## rocksalt zirconium monocarbide (Fm-3m)
B3LYP results
ΔEf: -1.0 eV per atom
measured: formation enthalpy = -207.1 kJ/mol, or -1.073 eV/atom (298 K)